First-principles data

crystal & symmetry & system & functional & remark & result & measured \\
\hline
CuTlF₄ & R3̄m, rhombohedral & - & PBEsol & - & magnetic moment per atom 0.07 Bohr magnetons per atom & - \\
NbSi4C3Ge2 & P3m1 & - & PBE & - & N(E) within ~0.2 eV of EF 0.317 states/eV per atom & - \\
InAlSb2 & P3m1 & +0.75% uniaxial strain along [11-20] & PET-MAD-S 1.6 (machine-learned potential) & - & V/N 32.2 Å3/atom & - \\
AgAsF₄ & Cmmm, orthorhombic & at p = 8 GPa & MACE-MPA-0 (machine-learned potential) & doubtful: it relaxed to a cell whose proportions differ from the given one's by over 8% & V/N 14.8 Å3/atom & - \\
MnCo₃O₆ & Cmmm, orthorhombic & - & PBE+U & - & unit-cell parameter a 6.885 Å; length of lattice vector b 9.477 Å; lattice constant c 2.937 Å & - \\
Mn2HgSn & Pmmm & - & r2SCAN & not the ground state & computed energy band gap 0.00 eV & - \\
rock-salt NaF & Fm-3m & - & SevenNet-l3i5 (machine-learned potential) & - & V/N 13.0 Å3/atom & volume = 12.49 Å³/atom (341 K, diffraction) \\
TiMoN₂ & P4/mmm, tetragonal & same cell size and shape as TiNbN₂ & PBEsol & - & computed energy band gap 0.00 eV & - \\
InGaAlSb₃ & P3m1, trigonal & - & PBE & - & formation enthalpy -0.14 eV per atom & - \\
CaPd2 & Fd-3m & on the lattice of BaPd2 & PBEsol & - & N(E) within ~0.2 eV of EF 0.588 states/eV per atom & - \\
WMoGe₂Si₂ & Amm2, orthorhombic & - & PET-OMAD-S (machine-learned potential) & - & V/N 14.1 Å3/atom & - \\
ZrP₂S₆ & Fdd2, orthorhombic & same cell size and shape as TiP₂S₆ & PBE & - & computed energy band gap 1.95 eV & - \\